Computed values

With HSE06, we obtain for ErCrO3 in Pnma (remark: doubtful) a calculated band gap of 4.1 eV. Experimentally, it has a band gap of 3.28 eV (powder, UV-Vis diffuse reflectance).
Calculations on the (10-10) surface plane of MnSe in P6₃mc (d_slab = 3.6 Å) with HSE06 (remark: not the ground state) yield a calculated band gap of 2.4 eV. Measurements on MnSe (P63mc) find a band gap of 3.5 eV (nanostructure, optical gap).
With HSE06, we obtain for the (100) surface plane of Hf₂Ge in I4/mcm (d_slab = 6.5 Å) a calculated band gap of 0.0 eV. Experiment gives bulk Hf2Ge (I4/mcm) a band gap of 0 eV (metallic, no gap).
Calculations on the (010) surface of La3Al3Si in Imm2 (4.4 Å film) with HSE06 yield a calculated band gap of 0.0 eV.